{"compound": "Pt2BeSi", "space_group": "Fm-3m", "method": "SevenNet-0 (machine-learned potential)", "C11 [GPa]": 176.4, "C12 [GPa]": 231.4, "C44 [GPa]": -7.05}
{"compound": "Th2AsO2I", "space_group": "P4mm", "method": "LDA", "ΔEf [eV atom⁻¹]": -2.82}
{"compound": "gray As", "method": "PBE+D4", "softest optical mode frequency at q = 0 (negative if unstable) [1/cm]": 165.1}
{"compound": "Pd3PtAl3Ge", "space_group": "R3", "system": "+1.6% (0001) biaxial strain", "method": "PBEsol", "ε⊥ (normal to the (0001) plane) [%]": -1.370}
{"compound": "In6AlP5As2", "space_group": "R3m", "system": "-1.5% (0001) biaxial strain", "method": "PBEsol", "hole effective mass (harmonic mean over directions) [m0]": 0.109, "E(ε) − E(0) [meV atom⁻¹]": 5.257, "avg. in-plane stress (+ = tension) [GPa]": -2.142}
{"compound": "CoNi2Pt", "space_group": "P2/m", "system": "using the CoNi2Cu cell parameters", "method": "PBEsol", "net magnetic moment μ [μ_B/atom]": 0.80}
{"compound": "ZrTiSi4", "space_group": "Pmmn", "method": "PBE", "volume [Å3/atom]": 15.6}
{"compound": "Ru4Pb3Si", "space_group": "R3", "method": "PBEsol", "volume [Å3/atom]": 17.2}
{"compound": "thortveitite-type Cd2As2O7", "space_group": "C2/m", "method": "PBE0@PBE", "computed min. direct gap [eV]": 4.622}
{"compound": "HfSi", "space_group": "Fm-3m", "method": "PBE", "remark": "doubtful", "mean Fermi speed [10⁵ m/s]": 4.179}
{"compound": "Zn2PbGeO6", "space_group": "R3", "method": "PBE", "isotropic shear modulus μ (Hill approximation) [GPa]": 63.13, "Young's modulus (Voigt–Reuss–Hill average) [GPa]": 165.7, "C11 [GPa]": 264.0, "C12 [GPa]": 125.6, "C13 [GPa]": 87.71}
{"compound": "TiVC2", "space_group": "R-3m", "system": "-2% biaxial strain in the (11-20) plane", "method": "PBE", "volume [Å3/atom]": 9.3}
{"compound": "alpha-Sn", "space_group": "Fd-3m", "system": "under 6 GPa pressure", "method": "GFN1-xTB (tight binding)", "volume [Å3/atom]": 31.6, "measured": "Sn (Fd-3m) at ambient pressure: volume 34.19 Å³/atom (diffraction)"}
{"compound": "YLiSi", "space_group": "P-62m", "system": "-3.6% (0001) biaxial strain", "method": "LDA", "remark": "doubtful", "mean density of states in a window of roughly ±0.2 eV centred on EF [states/eV per atom]": 0.118}
{"compound": "KCaF3", "space_group": "Pm-3m", "method": "WC", "remark": "doubtful", "hole effective mass (harmonic mean over directions) [m0]": 3.848}
{"compound": "CsAlO2", "space_group": "Fd-3m", "system": "+2% biaxial strain in the (001) plane", "method": "HSE06@PBE", "computed bandgap energy [eV]": 6.03}
{"compound": "BaSrZrTiO6", "space_group": "Pmm2", "system": "uniaxial [001] strain of -0.8%", "method": "PBEsol", "remark": "doubtful: the result may have an error that comes from the set-up or the analysis", "effective mass of electrons [m0]": 0.59}
{"compound": "InAlPAs", "space_group": "P3m1", "method": "WC", "computed bandgap energy [eV]": 0.54}
{"compound": "ZrCo2", "space_group": "Fd-3m", "system": "+1.5% (001) biaxial strain", "method": "LDA (VWN)", "computed bandgap energy [eV]": 0.00}
{"compound": "TaZn2", "space_group": "Fd-3m", "system": "using the MgZn2 cell parameters", "method": "PBEsol", "⟨dNN⟩ [Å]": 2.713, "⟨d⟩ from the Ta site to its 16 NNs [Å]": 3.041}
{"compound": "wurtzite BN", "system": "-1% (11-20) biaxial strain", "method": "PBEsol", "length of lattice vector a [Å]": 2.525, "unit-cell edge length c [Å]": 4.163, "mass per unit volume [g/cm³]": 3.564, "⟨dNN⟩ [Å]": 1.547, "shortest B–neighbor distance in the first coordination shell [Å]": 1.547, "first-shell B bond distance (max.) [Å]": 1.559, "measured": "unstrained BN (wurtzite, P63mc): a = 2.55 Å (300 K), density 3.47 g/cm³ (calculated from X-ray data)"}
{"compound": "Ga2TeSe", "space_group": "P-3m1", "system": "+0.75% uniaxial strain along [1-100]", "method": "PBE+D3(BJ)", "length of lattice vector a [Å]": 3.954, "unit-cell edge length c [Å]": 16.23, "mass per unit volume [g/cm³]": 5.253, "⟨dNN⟩ [Å]": 2.518, "shortest Se–neighbor distance in the first coordination shell [Å]": 2.528, "first-shell Se bond distance (max.) [Å]": 2.536}
{"compound": "YSc2N3", "space_group": "C2/m", "system": "(001)-plane biaxial strain: +1.5%, cell clamped out of plane", "method": "PBE", "⟨dNN⟩ [Å]": 2.307, "shortest Y–neighbor distance in the first coordination shell [Å]": 2.399, "first-shell Y bond distance (max.) [Å]": 2.406}
{"compound": "LiPtF6", "space_group": "R-3", "system": "uniaxially strained by +1% along [0001], zero transverse strain", "method": "AM05", "mean density of states in a window of roughly ±0.2 eV centred on EF [states/eV per atom]": 0.945}
{"compound": "Ga7Te10", "space_group": "R32", "system": "at 8 GPa", "method": "LDA", "effective mass of electrons [m0]": 0.29}
{"compound": "CaMnAsBi", "space_group": "I4/mmm", "method": "PBE", "largest local magnetic moment (spin contribution) [Bohr magnetons]": 3.540}
{"compound": "LaNi4Au", "space_group": "P-6m2", "method": "optB88-vdW", "net magnetic moment μ [μ_B/atom]": 0.15}
{"compound": "TlAlAs2", "space_group": "P4/mmm", "method": "PBE", "mean density of states in a window of roughly ±0.2 eV centred on EF [states/eV per atom]": 0.385}
{"compound": "Al4SbP3", "space_group": "P-43m", "system": "uniaxial [001] strain of +1%", "method": "AM05", "E(ε) − E(0) [meV atom⁻¹]": 0.519, "uniaxial stress (+ tensile, − compressive) [GPa]": 0.766}
{"compound": "Ba2ZrTiO6", "space_group": "P4/mmm", "system": "+1% (001) biaxial strain", "method": "PBE", "length of lattice vector a [Å]": 5.889, "unit-cell edge length c [Å]": 4.134, "mass per unit volume [g/cm³]": 5.904, "⟨dNN⟩ [Å]": 2.217, "shortest Zr–neighbor distance in the first coordination shell [Å]": 2.067, "first-shell Zr bond distance (max.) [Å]": 2.145}
{"compound": "Ag3CuCo2Sn2", "space_group": "Amm2", "system": "uniaxial [100] strain of +1.5%", "method": "PBEsol", "computed bandgap energy [eV]": 0.00}
{"compound": "Pt8GeSi7", "space_group": "Pm", "system": "+1.2% (001) biaxial strain", "method": "PBE", "mean density of states in a window of roughly ±0.4 eV centred on EF [states/eV per atom]": 0.266, "E(ε) − E(0) [meV atom⁻¹]": 3.623, "avg. in-plane stress (+ = tension) [GPa]": 3.177}